LDA run on MoSe2, 2D form finished: E_vac − E_VBM = 5.40 eV
PBEsol run on Li2ZrF6 [P-31m] (remark: doubtful) finished: electron effective mass m* = 4.77 m0
PBEsol run on orthorhombic PbAu2P2 [Cmcm, orthorhombic], -1.5% (001) biaxial strain finished: density of states N(E) averaged over approximately E_F ± 0.2 eV = 0.332 states/eV per atom, total energy per atom referenced to zero strain = 5.440 meV per atom, average in-plane normal stress (+ tensile, − compressive) = -2.869 GPa
r2SCAN run on 2H-AgGaO2 (remark: without LO-TO splitting) finished: maximum zone-center phonon frequency (no LO-TO splitting) = 699 1/cm [experimental value: AgGaO2 (3-layer polytype, R-3m): highest zone-centre phonon 674 cm⁻¹ (powder, Raman)]
GLLB-SC run on trigonal MgCd2S3 [P3m1, trigonal], +2.4% (0001) biaxial strain finished: calculated minimum vertical band gap = 3.003 eV
PBEsol run on Ba2TaTiO6 [Fm-3m] finished: bulk elastic modulus = 180 GPa
GW (G0W0 from LDA) run on cubic K3Sb [Fm-3m, cubic], under 4 GPa pressure finished: calculated E_gap = 2.73 eV [experimental value: K3Sb (cubic, Fm-3m): band gap 1.4 eV (p-type)]
PBEsol run on monoclinic NbLuO4 [P2/c, monoclinic], +1.5% (001) biaxial strain finished: total energy per atom referenced to zero strain = 4.015 meV per atom, average in-plane normal stress (+ tensile, − compressive) = 3.866 GPa